DFT results

(010)-oriented MnAlSi surface (space group Pnma, no. 62), 7.6 Å film; DFT-LDA; computed E_gap: 0.00 eV
(100)-oriented Li2BaAs2 surface (space group I4/mmm, no. 139), 6.7 Å film; GGA-PBEsol (remark: doubtful: the gap is so narrow that the bands may be crossed or inverted); computed E_gap: 0.09 eV
(001)-oriented KLiO surface (space group Cmce, no. 64), 12.8 Å film; HSE06 hybrid DFT; computed E_gap: 3.23 eV
plumboselite (Pb3SeO5), atomically thin sheet, 2 layers; r2SCAN meta-GGA; computed E_gap: 3.29 eV
VGa3 (space group I4/mmm), (100) surface, 7.4 Å film; WC; computed E_gap: 0.00 eV
Au3Cu (space group I4/mmm, no. 139); HSE06 hybrid DFT; computed E_gap: 0.00 eV [expt.: Au3Cu (ordered L1_2, Pm-3m): band gap = 0 eV (metallic, no gap)]
Mg2ZnO3 (space group P4/nmm, no. 129); GGA-PBEsol; computed E_gap: 2.23 eV
HoTlS2 (space group R-3m, no. 166); OFR2 (remark: not the ground state); computed E_gap: 0.00 eV
(010)-oriented BiMnSe3 surface (space group P21/m, no. 11), 5.5 Å film; HISS; computed E_gap: 0.00 eV
(101)-oriented Nb4AlB surface (space group P4/mcc, no. 124), 5.8 Å film; vdW-DF2; computed E_gap: 0.00 eV
CsHO (space group Pnma, no. 62); HSE06 hybrid DFT; computed E_gap: 5.25 eV
CrIn2Se2S2 (space group Imma, no. 74); BEEF-vdW; computed E_gap: 0.00 eV
(11-20)-oriented RbMnVBr6 surface (space group P312, no. 149), 13.3 Å film; HSE06 hybrid DFT; computed E_gap: 2.27 eV
(110)-oriented cubic double perovskite Ba2YNbO6 surface, 8.9 Å film; r2SCAN meta-GGA; computed E_gap: 2.72 eV [expt.: bulk Ba2YNbO6 (Fm-3m): band gap = 3.8 eV (powder, diffuse reflectance)]
IrZnIn2 (space group P63/mmc, no. 194); HSE12; computed E_gap: 0.00 eV
RbLuO2 (space group P63/mmc, no. 194); HSE06 hybrid DFT; computed E_gap: 5.12 eV
(010)-oriented LiCaGaN2 surface (space group P21/c, no. 14), 10.3 Å film; HSE06 hybrid DFT; computed E_gap: 2.73 eV
YScCSe (space group R3m), (11-20) surface, 7.1 Å film; HISS; computed E_gap: 2.09 eV
ordered Sr0.5Ca0.5GeN (space group P21/m, no. 11); GGA-PBEsol; computed E_gap: 0.00 eV
SrNi2ZnF8 (space group Cmmm, no. 65); HSE06 hybrid DFT; computed E_gap: 5.88 eV
Pt7Pd2 (space group P-31m, no. 162); HSE06 hybrid DFT; computed E_gap: 0.00 eV
(101)-oriented LaSc5Al4 surface (space group P4/mmm, no. 123), 13.2 Å film; HISS; computed E_gap: 0.00 eV
Ti3Pd2 (space group P4/mmm, no. 123); HSE06 hybrid DFT; computed E_gap: 0.00 eV
Er (space group P63/mmc, no. 194); BEEF-vdW; computed E_gap: 0.00 eV [expt.: band gap = 0 eV (a metal, no gap)]
HfTa2Co4Ge2Si2 (space group Immm, no. 71); HSE12s; computed E_gap: 0.00 eV
BaCaGe (space group Pnma), (100) surface, 17.0 Å film; SOGGA; computed E_gap: 0.00 eV
baryte-type CsMnO4; HISS+SOC; computed E_gap: 4.24 eV
ordered Zn0.2Cd0.8Se0.2S0.2Te0.6 (space group Cm, no. 8); GLLB-SC; computed E_gap: 0.85 eV
Sc4Au2HgAl (space group C2/m, no. 12); r2SCAN meta-GGA; computed E_gap: 0.00 eV
(11-20)-oriented ScPbIO6 surface (space group P312, no. 149), 8.1 Å film; mBEEF; computed E_gap: 2.32 eV
(10-10)-oriented Hf2Ni4ZnIn surface (space group P-3m1, no. 164), 3.6 Å film; r2SCAN meta-GGA; computed E_gap: 0.00 eV
(11-20)-oriented Y4SnC2Bi surface (space group P-6m2, no. 187), 3.6 Å film; HSE06 hybrid DFT (remark: doubtful); computed E_gap: 0.53 eV